Calculated properties

formula	symmetry	case	measured	functional	result
layered perovskite NaLaTiO4	-	(100)-oriented surface, 5.6 Å thick	-	HSE12s	calculated minimum direct band gap 4.423 eV
4H-AgI	P63mc	sheet, 1 layer	bulk AgI (wurtzite, P63mc): band gap 2.8 eV (300 K)	optPBE-vdW	calculated minimum direct band gap 2.003 eV
CaAgSb	Pnma	(010) surface, 9.1 Å film	-	HSE12	calculated minimum direct band gap 1.041 eV
triclinic Bi3Sb3S2Te7	P1	sheet, number of layers: 2	-	rVV10	calculated minimum direct band gap 0.463 eV
Fr2ScAgCl6	Fm-3m	(110) surface, 7.3 Å film	-	HSE06	calculated minimum direct band gap 4.840 eV
tetragonal C3A (Ca3Al2O6)	I4/mmm	(101)-oriented surface, 3.6 Å thick	-	HISS	calculated minimum direct band gap 5.342 eV
monoclinic ZrS2I2	C2/m	sheet, number of layers: 2	-	TASK	calculated minimum direct band gap 2.108 eV
monoclinic MgCd2O3	Cc	(010)-oriented surface, 15.6 Å thick	-	HSE06	calculated minimum direct band gap 2.242 eV
LuSbI6	C2	sheet, 3 layers	-	HISS	calculated minimum direct band gap 3.532 eV
monoclinic ordered Sc0.75Ga0.25N	C2/m	(010)-oriented surface, 6.2 Å thick	-	HSE06	calculated minimum direct band gap 2.551 eV
monoclinic PbSnSTe	Cm	-	-	HISS	calculated minimum direct band gap 0.921 eV; harmonic mean of the directional hole effective masses 0.187 m_0
orthorhombic ScIn2N3	Immm	(010)-oriented surface, 11.6 Å thick	-	HSEsol	calculated minimum direct band gap 1.594 eV
tetragonal ordered Cd0.8Hg0.2Te	I-4m2	-	Cd0.8Hg0.2Te (alloy, F-43m): band gap 1.05 eV (300 K, optical transmission)	r²SCAN	calculated minimum direct band gap 0.767 eV
Li2TlCl3	-	(010) film, about 8 Å thick (on the ordered crystal's own axes), with Cs for the outermost Tl	-	GGA-PBEsol	calculated minimum direct band gap 4.245 eV
orthorhombic disodium peroxide (NaO)	Immm	(010)-oriented surface, 9.7 Å thick	-	r2SCAN+rVV10	calculated minimum direct band gap 1.973 eV
tetragonal silver monochloride (AgCl)	P42/mnm	-	AgCl (Fm-3m): smallest direct gap 5.1 eV (roughly, at an unstated temperature, from the absorption edge)	HSE06	calculated minimum direct band gap 2.528 eV
PbCd4Te5	Imm2	(100) surface, 6.9 Å film	-	vdW-DF3-opt2	calculated minimum direct band gap 1.201 eV
tetragonal FrNa2SbS4	I-42m	(100)-oriented surface, 7.3 Å thick	-	TASK	calculated minimum direct band gap 3.350 eV
tetragonal CsNaPo	P4/nmm	-	-	rSCAN	calculated minimum direct band gap 1.883 eV
tetragonal K2CdGeSe4	I-42m	(100)-oriented surface, 11.9 Å thick	-	HSE06	calculated minimum direct band gap 2.985 eV
monoclinic CdClI	P21/m	sheet, layer count 1	-	rVV10	calculated minimum direct band gap 2.598 eV
tetragonal CaBiO2I	I4mm	(100)-oriented surface, 6.0 Å thick	-	GGA-PBEsol	calculated minimum direct band gap 0.448 eV
tetragonal cadmium(II) telluride (CdTe)	P42/mnm	-	CdTe (β, F-43m): band gap 1.44 eV (300 K)	BLYP	calculated minimum direct band gap 0.698 eV
pseudobrookite-type Sc2TiO5	-	(010)-oriented surface, 10.2 Å thick	-	r²SCAN	calculated minimum direct band gap 3.588 eV